First-principles data

| Compound | Space group | System | Theory | Remark | Result | measured |
|---|---|---|---|---|---|---|
| Ca2LaYGa4Si2Ge2 | No. 12 | - | HISS | - | calculated bandgap 0.00 eV | - |
| RuSnSe | - | (010) film, about 9 Å thick (on the ordered crystal's own axes), with S for the outermost Se | DFT-LDA | - | work function 4.52 eV | - |
| TaRu2(101) slab | No. 141 | 7.6 Å film | r2SCAN meta-GGA | - | density of states within about 0.2 eV of the Fermi energy 0.999 states/eV per atom | - |
| In3As2P | No. 36 | - | DFT-LDA | - | calculated bandgap 0.00 eV | In3As2P (alloy, F-43m): band gap = 0.7 eV (0 K, transmission edge and photoluminescence) |
| Mn2CoPtNi2Al2 | P-4m2 | Fe substituting for Mn, 1 in 8 | DFT (PBEsol) | - | unit-cell edge length a 3.845 angstrom; c 6.589 angstrom; mean dopant-site bond length (CN = 12) 2.583 angstrom; atomic volume change ΔΩ/Ω0 -0.297 % | - |
| Cd3ZnS4 | No. 38 | point defect O_i[0], 32-atom cell, from the pure elements | DFT (PBEsol) | - | E_form -0.27 eV | - |
| alpha-strontium metatantalate | - | point defect K_Sr, 1 in 4 | evGW0@r²SCAN | - | calculated largest energy gap near the Fermi level 3.212 eV; calculated HOMO-LUMO energy gap ΔEHL 1.466 eV | undoped SrTa2O6 (Pnma): band gap = 4.4 eV (powder, diffuse-reflection absorption spectroscopy) |
| La3Al2Sn2(100) slab | No. 71 | 8.8 Å film | r2SCAN meta-GGA | - | density of states within about 0.2 eV of the Fermi energy 0.856 states/eV per atom | - |
| MgScNi | No. 123 | point defect V_Sc[0], 24-atom cell, from the pure elements | DFT (PBEsol) | doubtful | E_form 2.46 eV | - |
| LuSc3C3 | No. 9 | - | DFT (PBEsol) | doubtful: the gap is so narrow that the bands may be inverted | electron band mass 0.09 mₑ | - |
| CaGeSeO6(11-20) slab | No. 149 | 7.3 Å film | r²SCAN+D3(BJ) | - | ionization energy 7.41 eV | - |
| Mn4AlSnC2(11-20) slab | No. 187 | 7.3 Å film | HISS | not the ground state; doubtful | work function 4.15 eV | - |
| Pt3Ge2Si2 | C2/m | (001) surface, 14.9 Å film | DFT (PBEsol) | - | density of states within about 0.2 eV of the Fermi energy 0.394 states/eV per atom | - |
| AsSeCl | P3m1 | sheet, 2 layers | r²SCAN+D3(BJ) | - | cleavage energy Ecl 0.38 J m⁻² | - |
| Sc4TiN4(100) slab | No. 87 | 10.4 Å film | r2SCAN meta-GGA | - | work function 2.33 eV | - |
| W5Ta3Mo | Imm2 | - | OFR2 | doubtful: it includes the strain energy of another functional's geometry | formation enthalpy -0.09 eV/atom | - |